As2PdPtSr2 [Pc] by HSE06 -> volume 23.3 Å3/atom
NaAuO2 [C2/m] by HSE06 -> volume 13.6 Å3/atom
BrCl4IK2S [I4] by r²SCAN -> volume 29.5 Å3/atom
AuRbSe2 [P4/mbm] by WC -> volume 28.4 Å3/atom
As2Ga5Sb3 [Imm2] by PET-OMat-S (machine-learned potential) -> volume 27.4 Å3/atom
Al3BNP3 [Pmm2] by PBEsol -> volume 15.5 Å3/atom
Nb4CN3 [Pm] by r²SCAN -> volume 12.0 Å3/atom
C2HfSc3Sn2 [P3m1] by r²SCAN -> volume 18.0 Å3/atom
GaLiSi [P63/mmc] by r²SCAN -> volume 18.8 Å3/atom; vs measured: GaLiSi (F-43m): volume 18.83 Å³/atom (diffraction)
Au6Hg2Pt3Zn [Cmm2], -1% (100) biaxial strain by PET-OMat-S (machine-learned potential) -> volume 17.6 Å3/atom
CoGe2NiSi2 [R-3m] by MS-PBEl -> volume 13.8 Å3/atom
Hf4W [I4/m] by LDA -> volume 19.4 Å3/atom